EAM (force field) run on Fe6PtNi5 (P4/mmm), uniaxial strain ε = -0.8% along [110] finished: V/N = 11.5 Å^3/atom
LAK run on SnGe4SeTe4 (R3m) (remark: doubtful: it includes the strain energy of another functional's geometry) finished: formation energy = 0.01 eV per atom
HSEsol run on NaZnAs (P4/nmm), using the NaZnSb cell parameters finished: theoretical electronic band gap = 0.68 eV
GW (G0W0 from PBE) run on YNbO4 (P21), -3% biaxial strain in the (001) plane, other dimensions held finished: theoretical electronic band gap = 3.84 eV [lab value: unstrained YNbO4 (C2/c): optical gap = 4.1 eV (absorbance spectrum)]
DFT-HSE06 run on Pb2In2Se5 (P-3m1) finished: theoretical electronic band gap = 0.57 eV
DFT-PBEsol run on KNbO3 (P4mm) (remark: doubtful) finished: avg. NN distance rNN = 2.082 Å, min. NN distance for Nb = 1.837 Å
PET-OMAD-S (machine-learned potential) run on wurtzite CdS (P63mc), uniaxial strain ε = +1.2% along [0001] finished: V/N = 24.9 Å^3/atom [lab value: unstrained CdS (P63mc): volume = 25.12 Å³/atom (diffraction)]
DFT-PBE run on CsLaNb2O7 (P4/mmm), -1% uniaxial strain along [100] finished: lattice parameter c = 11.56 Å, calculated density = 5.368 g/cm3, avg. NN distance rNN = 2.125 Å, shortest bond length from O to its first coordination sphere = 1.786 Å, first-shell O bond distance (max.) = 2.293 Å, average Poisson strain = 0.240 % [lab value: unstrained CsLaNb2O7 (P4/mmm): a = 3.908, c = 11.16 Å (296 K, diffraction)]
DFT-PBE run on TiVO4 (Cmmm), using the TiNbO4 cell parameters finished: net magnetic moment μ = 0.17 μ_B/atom
HSE06@PBE run on GeSiO4 (P21), biaxially strained by -0.5% in the (001) plane finished: theoretical lowest direct bandgap = 6.098 eV
SCAN run on CsPbI2Br (Pmmm), started as P21/m (remark: doubtful: it includes the strain energy of another functional's geometry) finished: formation energy = -1.33 eV per atom
DFT (LDA) run on WMo2C3 (P-6m2) finished: density of electronic states g(E) within roughly 0.2 eV on either side of the Fermi level = 0.193 states/eV per atom